Computed values

CdO₈SnZn₅ [Immm] by AM05 -> average volume per atom 11 A^3/atom
Co₄NiPtW₂ [Cmmm] by MACE-MPA-0 (machine-learned potential) -> average volume per atom 12 A^3/atom
CrH₆Rb₃ [Fm-3m] by r²SCAN -> average volume per atom 17 A^3/atom
Ag₂CrO₁₆Sc₂W₃ [P-4m2] by PBEsol -> average volume per atom 13 A^3/atom
F₅KZr [Immm] by r²SCAN+D3(BJ)-ATM -> average volume per atom 20 A^3/atom; vs observed: F5KZr (P-1): volume 13.64 Å³/atom (293 K, diffraction)
Br₂ORb₄ [I4/mmm] by PBEsol -> average volume per atom 36 A^3/atom; vs observed: volume 36.52 Å³/atom (diffraction)
Ag₃CuFr₃Rb [Fmmm] by HSE06 -> average volume per atom 47 A^3/atom
F₆NiSr [R-3m] by PET-OMAD-S (machine-learned potential) -> average volume per atom 12 A^3/atom; vs observed: volume 12.02 Å³/atom (diffraction)
CsF₆Pt [R-3m] by PBEsol -> average volume per atom 18 A^3/atom
Au₂Cu [I4/mmm] by PBEsol -> average volume per atom 15 A^3/atom
AgAu₄Cu₃O₈ [Pm] by rev-vdW-DF2 -> average volume per atom 14 A^3/atom
Ga2AlP2Sb [Imm2] by PET-MAD-S 1.6 (machine-learned potential) -> average volume per atom 23 A^3/atom
AsCuIn₄LiPS₄ [Pmn2₁] by PBEsol -> average volume per atom 23 A^3/atom
Ge₃Nb₄W [I4/mcm] by PET-OMat-S (machine-learned potential) -> average volume per atom 17 A^3/atom
GeHoTi [P4/nmm] by PBEsol -> average volume per atom 20 A^3/atom; vs observed: volume 20.30 Å³/atom (diffraction)
CdPb₂SnTe₄ [P2/m] by LDA -> average volume per atom 30 A^3/atom
PtSe [Fm-3m] by SevenNet-l3i5 (machine-learned potential) -> average volume per atom 19 A^3/atom
HfZn₄Zr [Immm] by PBEsol -> average volume per atom 16 A^3/atom
PS₂Sc₄Te [Imma] by PET-MAD-S 1.6 (machine-learned potential) -> average volume per atom 20 A^3/atom
BRu₃ [Cmcm] by PET-OMAD-S (machine-learned potential) -> average volume per atom 11 A^3/atom
calcium metavanadate (CaV₂O₆) [C2/m] by PET-MAD-S 1.6+D3(BJ) (machine-learned potential) -> average volume per atom 14 A^3/atom
Ga2BN3 [Imm2] by PET-OMat-S (machine-learned potential) -> average volume per atom 10 A^3/atom
Ag₃In [Pmmn] by r²SCAN -> average volume per atom 18 A^3/atom; vs observed: Ag3In (Pm-3m): volume 17.79 Å³/atom (diffraction)
CGaZr₂ [R-3m] by r²SCAN -> average volume per atom 17 A^3/atom